Q: What does PBEsol, at 300 K with vibrations give for Sc2Hf5O13 (P1, triclinic)?
A: The mean atomic volume at T = 300 K from the PBEsol functional with lattice vibrations is 11.29 Å³ per atom.

Task: estimate the PBEsol, at 300 K with vibrations result for ScNiB4 (Cmmm, orthorhombic).
Answer: mean atomic volume at T = 300 K from the PBEsol functional with lattice vibrations 8.70 Å³ per atom
When ScNiB4 (Pbam) is measured, the volume is 8.84 Å³/atom (diffraction).

Q: What does PBEsol, at 300 K with vibrations give for NbV2 (Fd-3m, cubic)?
A: The mean atomic volume at T = 300 K from the PBEsol functional with lattice vibrations is 14.83 Å³ per atom.

Q: What does PBEsol, at 300 K with vibrations give for La4ThP3S2 (I4/mmm, tetragonal)?
A: The mean atomic volume at T = 300 K from the PBEsol functional with lattice vibrations is 25.49 Å³ per atom.

Q: What does PBEsol, at 300 K with vibrations give for matlockite-type barium fluoroiodide (P4/nmm, tetragonal)?
A: The mean atomic volume at T = 300 K from the PBEsol functional with lattice vibrations is 28.49 Å³ per atom.
Experiment gives BaIF (P4/nmm) a volume of 28.74 Å³/atom (diffraction).